Calculated properties

* TiGeSi2O8 [Immm], +1.6% biaxial strain in the (001) plane: r²SCAN lattice constant a 5.672 Å, lattice constant b 6.217 Å, lattice constant c 6.173 Å, density 4.648 g/cm³, mean distance to the nearest neighbour 1.833 Å, shortest distance from Ge to its first shell of neighbours 1.891 Å
* AuRbCsP [Ama2]: r²SCAN (remark: doubtful) mean electronic relative permittivity 6.058, long-wavelength refractive index (mean over directions) 2.461
* Ag₃NO₃S [R3c]: r²SCAN energy of formation -0.44 eV/atom
* L12 TiPd3 [Pm-3m], +1.5% biaxial strain in the (111) plane: r²SCAN (remark: doubtful: the average over energy may be far from the value at the Fermi level itself, and can even change the other way) density of states within about 0.2 eV of the Fermi level 0.544 states/eV per atom
* monoclinic disilver carbonate: HSE (remark: without LO-TO splitting) top optical phonon 1561 cm-1
* ordered KMgP₀.₅Sb₀.₅ [P4mm]: evGW0@r2SCAN calculated smallest direct gap 2.344 eV
* ZnNiHf₄ [Cmmm]: GGA-PBEsol (remark: without LO-TO splitting) top optical phonon 185 cm-1
* BaGeP [P-6m2]: HSE bulk modulus 45 GPa
* rhenium diboride [R-3m]: GGA-PBEsol (remark: without LO-TO splitting) top optical phonon 888 cm-1
* Ga₂Na₂OSe₃ [C2]: SevenNet-0 (machine-learned potential) bulk modulus 32 GPa
* NbW₂ [Cmcm], (100) plane strained biaxially by -2.4%: r²SCAN longest distance from Nb to its first shell of neighbours 2.784 Å, strain normal to the (100) plane 1.977 %
* LiAlS2 [I-42d]: PET-OMat-S+D3(BJ) (machine-learned potential) lowest optical phonon at the zone centre (negative if imaginary) 131.2 cm⁻¹
* HgBe3S2Se2 [Pmm2], -1.6% biaxial strain in the (001) plane: r²SCAN calculated band gap 1.71 eV
* YNiP [P63/mmc]: GGA-PBEsol energy of formation -1.30 eV/atom
* Y₂CN₂O₂ [P-3m1], (0001) plane strained biaxially by +3%: HSE calculated band gap 4.91 eV
* RuW₂Ta₃ [P3m1]: r²SCAN resistivity from phonons at 300 K (in the basal plane) 9.018 μΩ cm, resistivity from phonons at 300 K (along c) 9.960 μΩ cm, electron-phonon coupling constant λ 0.239, electrons' mean free path at 300 K 14.34 nm
* Zn2Sn2S3Se [Cm]: WC (remark: doubtful: it includes the strain energy of another functional's geometry) energy of formation -0.50 eV/atom
* B4P2AsSb [P-4m2]: GGA-PBEsol hole mass (harmonic mean over directions) 0.250 m_e, shear modulus (Hill average) 126.4 GPa, Young's modulus (Hill average) 292.9 GPa, elastic constant C11 329.5 GPa, elastic constant C12 24.86 GPa
* Ga₃La₂Ca [P4/mmm], [001] axis strained by +2.4%, remaining dimensions unchanged: r²SCAN mean distance to the nearest neighbour 3.241 Å, shortest distance from Ca to its first shell of neighbours 3.183 Å, longest distance from Ca to its first shell of neighbours 3.183 Å
* ordered Al₀.₅Sc₀.₅N [C2/m]: SevenNet-0 (machine-learned potential) volume 10.2 Å³/atom
* ZnRh₂Ba [R-3m]: MS-PBEl density of states within about 0.2 eV of the Fermi level 0.680 states/eV per atom, mean Fermi velocity 2.248 10⁵ m/s
* RuScSr₂O₆ [Fm-3m]: HSEsol (remark: not the ground state) shear modulus (Hill average) 104.6 GPa, Young's modulus (Hill average) 263.2 GPa, elastic constant C11 362.2 GPa, elastic constant C12 91.40 GPa, elastic constant C44 87.91 GPa, largest spin moment on one atom 1.795 μB; vs measured: RuScSr2O6 (P21/c): ordered moment = 1.97 μB (for Ru, 3 K, neutron powder diffraction)
* ZnIr₂V [P4/mmm]: GGA-PBEsol (remark: without LO-TO splitting) top optical phonon 293 cm-1
* HgAg₂GeS₂Se₂ [C2]: MACE-MPA-0 (machine-learned potential) volume 25.7 Å³/atom
* InZnAg₂ [Cmmm]: HSE bulk modulus 72 GPa
* Sc2AsTe [R3m]: HSE (remark: doubtful: it includes the strain energy of another functional's geometry) energy of formation -1.48 eV/atom
* RhCuAl2 [P4/mmm]: r²SCAN Drude plasma energy (along c) 5.344 eV, resistivity times mean free path, ρλ (mean over directions) 9.614 10⁻¹⁶ Ω m², resistivity times mean free path, ρλ (in the basal plane) 8.353 10⁻¹⁶ Ω m², resistivity times mean free path, ρλ (along c) 13.77 10⁻¹⁶ Ω m², Poisson's ratio (Hill average) 0.329, longitudinal speed of sound in a polycrystal 6.153 km/s
* aluminium(II) oxide [I4/mmm]: PBEsol+D3 energy of formation -2.36 eV/atom
* PtPdLa₄Si₆ [C2]: OFR2 volume 21.4 Å³/atom
* ordered CaIn₀.₅Ga₀.₅P [P4mm], at a pressure of 3 GPa: GGA-PBEsol lowest optical phonon at the zone centre (negative if imaginary) 63.17 cm⁻¹
* Ga₂Y₄O [I4/mmm]: GGA-PBEsol density 5.431 g/cm³, mean distance to the nearest neighbour 2.575 Å, lattice constant a 4.496 Å, lattice constant c 15.46 Å, mean distance from the Ga site to its 9 nearest neighbours 3.129 Å
* GaIrS [Pmn2₁]: MACE-MPA-0 (machine-learned potential) energy of formation -0.35 eV/atom